Calculated properties

rhombohedral Cd₂SSe in R3m, No. 160; PBEsol (remark: without LO-TO splitting); highest Γ-point phonon frequency: 264 1/cm
rutile HfO2 in P42/mnm, -3% uniaxial strain along [100]; PBEsol (remark: without LO-TO splitting); highest Γ-point phonon frequency: 807 1/cm [measured: unstrained HfO2 (P21/c): highest zone-centre phonon = 773 cm⁻¹ (Raman scattering)]
tetragonal Sn₂CdPb₂Te₅ in P4mm, No. 99; PET-MAD-S 1.6 (machine-learned potential) (remark: without LO-TO splitting); highest Γ-point phonon frequency: 134 1/cm
trigonal MoNbS₃Se in P3m1, No. 156; GFN1-xTB (tight binding) (remark: doubtful: it relaxed to a cell whose proportions differ from the given one's by over 8%; without LO-TO splitting); highest Γ-point phonon frequency: 365 1/cm
In2AlP2As in P3m1, at 2 GPa; PBE (remark: without LO-TO splitting); highest Γ-point phonon frequency: 426 1/cm
rhombohedral Hg₂Mg₂S₃Se in R3m, No. 160; MACE-MPA-0 (machine-learned potential) (remark: without LO-TO splitting); highest Γ-point phonon frequency: 348 1/cm
hexagonal SiGe in P-6m2, No. 187, -1% biaxial strain in the (10-10) plane; GFN1-xTB (tight binding) (remark: without LO-TO splitting); highest Γ-point phonon frequency: 394 1/cm [measured: Si0.5Ge0.5 (diamond-type random alloy, Fd-3m): highest zone-centre phonon = 490 cm⁻¹ (film, 300 K, Raman scattering)]
SrCdAsBr in Pmm2; PBEsol (remark: without LO-TO splitting); highest Γ-point phonon frequency: 217 1/cm
cubic Laves phase Pd₂Sr in Fd-3m, No. 227; PBEsol (remark: without LO-TO splitting); highest Γ-point phonon frequency: 221 1/cm
InTe in P63/mmc, -3.6% biaxial strain in the (0001) plane; PBEsol+D3(BJ) (remark: without LO-TO splitting); highest Γ-point phonon frequency: 228 1/cm
orthorhombic SnGeO₄ in Cmmm, No. 65; SevenNet-l3i5 (machine-learned potential) (remark: without LO-TO splitting); highest Γ-point phonon frequency: 751 1/cm
cubic mercury telluride in F-43m, No. 216; PET-MAD-S 1.6 (machine-learned potential) (remark: without LO-TO splitting); highest Γ-point phonon frequency: 98 1/cm [measured: HgTe (zinc blende, F-43m): highest zone-centre phonon = 116 cm⁻¹ (film, 1.5 K, resonant Raman scattering)]
spinel MnCr2S4 in Fd-3m; MACE-MPA-0 (machine-learned potential) (remark: not the ground state; without LO-TO splitting); highest Γ-point phonon frequency: 265 1/cm
tetragonal In₂AgS₄ in I4/mmm, No. 139; PET-OMat-S (machine-learned potential) (remark: without LO-TO splitting); highest Γ-point phonon frequency: 323 1/cm
MoSSe in P-6m2, at 2 GPa; PET-OMAD-S+D3(BJ) (machine-learned potential) (remark: without LO-TO splitting); highest Γ-point phonon frequency: 457 1/cm [measured: MoSSe (P3m1): highest zone-centre phonon = 442 cm⁻¹ (film, 1 layer, 10 K, Raman)]
SnSi5C6 in P31m; PBE (remark: without LO-TO splitting); highest Γ-point phonon frequency: 848 1/cm
trigonal AlIn₂P₃ in P3m1, No. 156; GFN1-xTB (tight binding) (remark: without LO-TO splitting); highest Γ-point phonon frequency: 368 1/cm
Mg2HfGeO6 in R3; PBE (remark: without LO-TO splitting); highest Γ-point phonon frequency: 672 1/cm
Ge3HfO8 in P2/m; PBEsol (remark: without LO-TO splitting); highest Γ-point phonon frequency: 814 1/cm
Na3In in Fm-3m, on the lattice of Na3Hg; LDA (remark: without LO-TO splitting); highest Γ-point phonon frequency: 189 1/cm
tetragonal HgGeSeTe in P4/mmm, No. 123; LDA (remark: without LO-TO splitting); highest Γ-point phonon frequency: 141 1/cm
CaB3C3 in R3m; PBEsol (remark: without LO-TO splitting); highest Γ-point phonon frequency: 1227 1/cm
trigonal Al₂AsSb in P3m1, No. 156; PBE+D3 (remark: without LO-TO splitting); highest Γ-point phonon frequency: 352 1/cm
tetragonal Zr₂TaGeO₈ in P-4m2, No. 115; MACE-MPA-0 (machine-learned potential) (remark: without LO-TO splitting); highest Γ-point phonon frequency: 667 1/cm
anatase-type zirconia in I4₁/amd, No. 141, -0.75% uniaxial strain along [001]; PBEsol (remark: without LO-TO splitting); highest Γ-point phonon frequency: 613 1/cm [measured: unstrained ZrO2 (monoclinic, P21/c): highest zone-centre phonon = 757 cm⁻¹ (highest Raman-active mode, Raman spectroscopy)]
rhombohedral Sr₂BN₂Cl in R-3m, No. 166, on the lattice of Sr2BN2Br; PBEsol (remark: without LO-TO splitting); highest Γ-point phonon frequency: 1715 1/cm
monoclinic Ni₃PtSiGe₃ in Pm, No. 6; PBE (remark: without LO-TO splitting); highest Γ-point phonon frequency: 383 1/cm
MgHgTe2 in R3m; PBEsol (remark: without LO-TO splitting); highest Γ-point phonon frequency: 243 1/cm
ThAl in Cmcm; PBEsol (remark: without LO-TO splitting); highest Γ-point phonon frequency: 350 1/cm
cinnabar-type HgSe in P3121, +1.5% biaxial strain in the (10-10) plane; PBEsol (remark: without LO-TO splitting); highest Γ-point phonon frequency: 210 1/cm [measured: unstrained HgSe (F-43m): highest zone-centre phonon = 133 cm⁻¹ (90 K, Raman scattering)]
trigonal Mo₂SSe₂Te in P3m1, No. 156; MACE-MPA-0+D3(BJ) (machine-learned potential) (remark: without LO-TO splitting); highest Γ-point phonon frequency: 413 1/cm
tetragonal Al₂IrTa in I-4m2, No. 119; MACE-MPA-0 (machine-learned potential) (remark: without LO-TO splitting); highest Γ-point phonon frequency: 326 1/cm